DFT results

With DD-PBE0, we obtain for brownmillerite In2O5Sr2 (-2.4% biaxial strain in the (100) plane) a calculated smallest valence-to-conduction band gap at the same k-point of 2.992 eV.
Calculations on Cs4H4S3Te [#8] with HSE06 yield a calculated smallest valence-to-conduction band gap at the same k-point of 2.378 eV.
With evGW0@r2SCAN, we obtain for MgV2O6 [C2/m] (-1.2% uniaxial strain along [100]) (remark: doubtful: a label or description may not fit the structure that was computed) a calculated smallest valence-to-conduction band gap at the same k-point of 5.559 eV.
With DD-r2SCANH, we obtain for BrH4INa6 [#12] a calculated smallest valence-to-conduction band gap at the same k-point of 5.229 eV.
Calculations on F4La2SrTe2 [#139] (on the lattice of SrLa2Se2F4) with DD-RSH-CAM yield a calculated smallest valence-to-conduction band gap at the same k-point of 1.370 eV.
Measurements on Al2MgS4 (Pnma) find a band gap of 4.33 eV (single crystal, 13 K, optical absorption). Calculations on Al2MgS4 [#166] with HSE06+D3(BJ) yield a calculated smallest valence-to-conduction band gap at the same k-point of 3.141 eV.
With CAM-B3LYP, we obtain for F6GeScTl [#149] a calculated smallest valence-to-conduction band gap at the same k-point of 8.801 eV.
Experimentally, BaF2 (Fm-3m) has a smallest direct gap of 11.0 eV (fluorite, single crystal, Γ15-Γ1 interband transition, above exciton peak, reflection spectra). With HSE06, we obtain for cubic BaF2 [Fm-3m] (started as C2/m) a calculated smallest valence-to-conduction band gap at the same k-point of 8.859 eV.
Calculations on Ag2PbSe2 [#164] with HSE06 yield a calculated smallest valence-to-conduction band gap at the same k-point of 1.091 eV.
With evGW0@r2SCAN, we obtain for AgCdO4P [#82] (on the lattice of NaCdPO4) a calculated smallest valence-to-conduction band gap at the same k-point of 4.717 eV.
Calculations on BaInLiSb2 [#119] with HSE06 yield a calculated smallest valence-to-conduction band gap at the same k-point of 0.545 eV.
With r²SCAN, we obtain for BiInO8Ta2 [#2] a calculated smallest valence-to-conduction band gap at the same k-point of 3.643 eV.